First-principles data

Calculations on BaNa9 in P-6m2 with GGA-PBE yield a unit-cell parameter a of 3.877 Å, a unit-cell edge length c of 30.74 Å, a density of 1.429 g/cm^3, an average distance from each atom to its closest neighbor of 3.746 Å and a shortest interatomic distance of 3.711 Å.

Calculations on TiW6 in C2/m with GGA-PBEsol yield a unit-cell parameter a of 18.04 Å, a b of 4.448 Å, a unit-cell edge length c of 2.744 Å, a density of 17.45 g/cm^3, an average distance from each atom to its closest neighbor of 2.705 Å and a β angle of the conventional unit cell of 96.03 deg.

With GGA-PBE, we obtain for vanadium on the tungsten site in a sheet of tungsten disulphide (1 out of 12) a unit-cell parameter a of 3.188 Å, a distance between the outermost atomic planes of 3.140 Å, a doped-site bond distance d_avg, averaged over the 6 nearest neighbours of 2.370 Å and a relative change in area per atom of 0.078 %.

Calculations on ordered Hf0.5Ti0.5Si2 in F222 with GGA-PBEsol yield a unit-cell parameter a of 4.885 Å, a b of 8.363 Å and a unit-cell edge length c of 8.699 Å.

With GGA-PBE, we obtain for CaAg in Cmcm a unit-cell parameter a of 4.126 Å, a b of 11.50 Å, a unit-cell edge length c of 4.621 Å, a density of 4.482 g/cm^3, an average distance from each atom to its closest neighbor of 3.040 Å and a shortest interatomic distance of 2.889 Å. As measured, it has a = 4.052, b = 11.447, c = 4.644 Å (single crystal, single-crystal X-ray diffraction, on the paper's own axes).

Calculations on ordered Hf0.5Zr0.5Se2 in C2/m with PBE+D3(BJ) yield a unit-cell parameter a of 25.04 Å, a b of 3.730 Å, a unit-cell edge length c of 6.446 Å, a density of 6.685 g/cm^3, an average distance from each atom to its closest neighbor of 2.671 Å and a β angle of the conventional unit cell of 104.9 deg.

Calculations on oxygen on the nitrogen site (O_N) in wurtzite gallium(III) nitride (biaxial ε∥ = +2% on (0001), 12.5% O) with GGA-PBEsol yield a unit-cell parameter a of 3.245 Å, a unit-cell edge length c of 5.202 Å, a doped-site bond distance d_avg, averaged over the 4 nearest neighbours of 2.024 Å and a change in cell volume per atom of 1.286 %.

With GGA-PBE, we obtain for Mg7Ti in P-6m2 a unit-cell parameter a of 6.354 Å and a unit-cell edge length c of 5.022 Å.

With GGA-PBEsol, we obtain for mercury on the gallium site (Hg_Ga) in Li3SrGaTe4 in P-43m (1 out of 4) a unit-cell parameter a of 6.569 Å, a doped-site bond distance d_avg, averaged over the 4 nearest neighbours of 2.843 Å and a change in cell volume per atom of 2.237 %.

With GGA-PBE, we obtain for thallous chloride in Fm-3m a unit-cell parameter a of 6.528 Å. When TlCl (Fm-3m) is measured, a = 6.3 Å (film).

Calculations on vanadium on the titanium site in C14 Laves phase TiFe2 (doped with 25% vanadium) with DFT-LDA yield a unit-cell parameter a of 4.562 Å, a unit-cell edge length c of 7.504 Å, a doped-site bond distance d_avg, averaged over the 16 nearest neighbours of 2.699 Å and a change in cell volume per atom of -1.709 %.

Calculations on P substituting for Se in WMoSeTe3 in P3m1 (1 in 4) with rev-vdW-DF2 yield a unit-cell parameter a of 3.481 Å, a unit-cell edge length c of 13.64 Å, a doped-site bond distance d_avg, averaged over the 3 nearest neighbours of 2.429 Å and a change in cell volume per atom of -0.992 %.

With GGA-PBEsol, we obtain for sulfur on the nitrogen site (S_N) (site 4 of 5) in Al3Ga3PN5 in P1 (doped with 20% sulfur) a unit-cell parameter a of 5.822 Å, a b of 5.764 Å, a unit-cell edge length c of 5.855 Å, a doped-site bond distance d_avg, averaged over the 4 nearest neighbours of 2.356 Å and a change in cell volume per atom of 10.63 %.

Calculations on Pb2SSe in R3m with DFT-LDA yield a unit-cell parameter a of 4.208 Å, a unit-cell edge length c of 20.61 Å, a density of 8.283 g/cm^3, an average distance from each atom to its closest neighbor of 2.953 Å and a shortest interatomic distance of 2.929 Å.

Calculations on boron on the silicon site (B_Si) (site 2 of 2) in ordered Sn0.2Si0.3Ge0.5 in I-4m2 (1 out of 9) with GGA-PBEsol yield a unit-cell parameter a of 4.014 Å, a unit-cell edge length c of 29.00 Å, a doped-site bond distance d_avg, averaged over the 4 nearest neighbours of 2.142 Å and a change in cell volume per atom of -2.774 %.

Calculations on aluminum on the lead site (Al_Pb) (site 2 of 2) in Pb2SnI6 in P3m1 (1 out of 8) with PBE+D3(BJ) yield a unit-cell parameter a of 4.494 Å, a unit-cell edge length c of 20.92 Å, a doped-site bond distance d_avg, averaged over the 6 nearest neighbours of 2.972 Å and a change in cell volume per atom of -1.705 %.

Calculations on IrMoO5 in Amm2 with GGA-PBE yield a unit-cell parameter a of 3.784 Å, a b of 3.944 Å, a unit-cell edge length c of 12.47 Å, a density of 6.568 g/cm^3, an average distance from each atom to its closest neighbor of 1.897 Å and a shortest interatomic distance of 1.783 Å.

With r²SCAN, we obtain for lead on the aluminum site (Pb_Al) (site 1 of 4) in ordered AlP0.75Sb0.25 in P1 (1 out of 16) a unit-cell parameter a of 4.039 Å, a b of 6.968 Å, a unit-cell edge length c of 6.932 Å, a doped-site bond distance d_avg, averaged over the 4 nearest neighbours of 2.737 Å and a change in cell volume per atom of 2.412 %.

With r²SCAN, we obtain for nitrogen on the oxygen site (N_O) (next to 3 In and 1 Zn) in CdZnIn4O8 in I-4m2 (1 out of 16) a unit-cell parameter a of 6.441 Å, a unit-cell edge length c of 9.102 Å, a doped-site bond distance d_avg, averaged over the 4 nearest neighbours of 2.207 Å and a change in cell volume per atom of 0.476 %.

Calculations on Zr substituting for Ti (site 3 of 3) in Ti3Ta5C4 in P3m1 (16.7% Zr) with GGA-PBEsol yield a unit-cell parameter a of 3.061 Å, a unit-cell edge length c of 19.71 Å, a doped-site bond distance d_avg, averaged over the 6 nearest neighbours of 2.300 Å and a change in cell volume per atom of 1.851 %.

With rev-vdW-DF2, we obtain for WMoO6 in Pm a unit-cell parameter a of 3.842 Å, a b of 3.740 Å and a unit-cell edge length c of 7.291 Å.

With GGA-PBEsol, we obtain for CSi2 in P-3m1 a unit-cell parameter a of 3.197 Å and a unit-cell edge length c of 8.642 Å.

Calculations on ordered Sn0.5Si0.5O2 in P-421m with r²SCAN yield a unit-cell parameter a of 4.466 Å, a unit-cell edge length c of 5.923 Å, a density of 5.926 g/cm^3, an average distance from each atom to its closest neighbor of 1.831 Å and a shortest interatomic distance of 1.792 Å.

With GGA-PBE, we obtain for nickel disilicide in R-3m ((111) biaxial strain, ε∥ = -2%) a unit-cell parameter a of 3.772 Å and a unit-cell edge length c of 9.594 Å.

Calculations on NbN in I41md with GGA-PBE yield a unit-cell parameter a of 2.911 Å, a unit-cell edge length c of 10.33 Å, a density of 8.112 g/cm^3, an average distance from each atom to its closest neighbor of 2.224 Å and a shortest interatomic distance of 2.224 Å. In experiments on NbN (δ, cubic, B1 (rock-salt), Fm-3m), the density is 8.47 g/cm³ (calculated from X-ray lattice constants).

With GGA-PBEsol, we obtain for Sb substituting for Si in NbTi3Si2Ge2 in Pmmm (25% Sb) a unit-cell parameter a of 3.634 Å, a b of 4.627 Å, a unit-cell edge length c of 7.539 Å, a doped-site bond distance d_avg, averaged over the 12 nearest neighbours of 2.895 Å and a change in cell volume per atom of 4.341 %.

With GGA-PBE, we obtain for ordered AlSb0.75P0.25 in P-43m a unit-cell parameter a of 6.044 Å.

With rev-vdW-DF2, we obtain for Li substituting for Ge (next to 3 S) in Ge2SSe in Pmn21 (6.25% Li) a unit-cell parameter a of 3.753 Å, a b of 10.72 Å, a unit-cell edge length c of 4.391 Å, a doped-site bond distance d_avg, averaged over the 3 nearest neighbours of 2.425 Å and a change in cell volume per atom of -0.580 %.

Calculations on Nb5V2 in C2/m with GGA-PBEsol yield a unit-cell parameter a of 9.342 Å, a b of 4.575 Å, a unit-cell edge length c of 5.370 Å, a density of 8.254 g/cm^3, an average distance from each atom to its closest neighbor of 2.648 Å and a β angle of the conventional unit cell of 96.83 deg.

With GGA-PBE, we obtain for TaMoGe2Si2 in Amm2 a unit-cell parameter a of 4.687 Å, a b of 4.688 Å, a unit-cell edge length c of 8.220 Å, a density of 8.795 g/cm^3, an average distance from each atom to its closest neighbor of 2.694 Å and an average nearest-neighbor distance around Ta (CN = 10) of 2.716 Å.

Calculations on Sn3SiGeC3 in P3m1 with rev-vdW-DF2 yield a unit-cell parameter a of 3.265 Å, a unit-cell edge length c of 14.94 Å, a density of 5.935 g/cm^3, an average distance from each atom to its closest neighbor of 2.048 Å and a mean interlayer d-spacing of 14.94 Å.

Calculations on Ni3Fe in I4/mmm with GGA-PBE yield a unit-cell parameter a of 3.540 Å, a unit-cell edge length c of 7.083 Å, a density of 8.678 g/cm^3, an average distance from each atom to its closest neighbor of 2.503 Å and a shortest interatomic distance of 2.503 Å.